## Ba2O6SnTi in P4/mmm, -2.4% (100) biaxial strain
DFT-PBE results
lattice parameter c: 8.000 Å
mass per unit volume: 6.615 g/cm^3
nearest-neighbor distance averaged over all atoms: 2.159 Å
d_min(Ba–first shell): 2.795 Å
distance from Ba to its farthest first-shell neighbor: 2.938 Å
(100) out-of-plane strain: 1.791 %

## Ge3Si2 in R3m, -1.5% biaxial strain in the (100) plane
DFT-PBEsol results
lattice parameter c: 47.59 Å
mass per unit volume: 4.285 g/cm^3
nearest-neighbor distance averaged over all atoms: 2.386 Å
d_min(Si–first shell): 2.373 Å
distance from Si to its farthest first-shell neighbor: 2.410 Å
(100) out-of-plane strain: 0.709 %

## SnSi4 in R-3m, +1.2% biaxial strain in the (10-10) plane
DFT-PBE results
lattice parameter c: 50.18 Å
mass per unit volume: 3.246 g/cm^3
nearest-neighbor distance averaged over all atoms: 2.424 Å
d_min(Sn–first shell): 2.543 Å
distance from Sn to its farthest first-shell neighbor: 2.649 Å
(10-10) out-of-plane strain: -0.654 %

## Ruddlesden-Popper HfO4Sr2 in I4/mmm, -0.8% (100) biaxial strain
DFT-PBE results
lattice parameter c: 12.72 Å
mass per unit volume: 6.467 g/cm^3
nearest-neighbor distance averaged over all atoms: 2.160 Å
d_min(Sr–first shell): 2.394 Å
distance from Sr to its farthest first-shell neighbor: 2.394 Å
(100) out-of-plane strain: 0.370 %

## Cr5Te8 in P-3m1, +2% biaxial strain in the (0001) plane
DFT-PBE results
remark: doubtful
lattice parameter c: 6.042 Å
distance from Cr to its farthest first-shell neighbor: 3.021 Å
(0001) out-of-plane strain: -2.125 %

## Li8PbO6 (octalithium plumbate) in R-3, -2% (11-20) biaxial strain
DFT-PBEsol results
lattice parameter c: 15.33 Å
mass per unit volume: 4.413 g/cm^3
nearest-neighbor distance averaged over all atoms: 1.915 Å
d_min(O–first shell): 1.847 Å
distance from O to its farthest first-shell neighbor: 2.217 Å
(11-20) out-of-plane strain: 1.592 %
measured: unstrained Li8PbO6 (R-3): a = 5.543, c = 15.63 Å (diffraction)

## BAs in P63/mmc
r2SCAN+rVV10 results
remark: doubtful: two programs disagree under rev-vdW-DF2
lattice parameter c: 7.481 Å

## Mo4W in I4/m, +0.5% (100) biaxial strain
DFT (LDA) results
lattice parameter c: 3.128 Å
mass per unit volume: 12.40 g/cm^3
nearest-neighbor distance averaged over all atoms: 2.694 Å
d_min(Mo–first shell): 2.693 Å
distance from Mo to its farthest first-shell neighbor: 2.711 Å
(100) out-of-plane strain: -0.419 %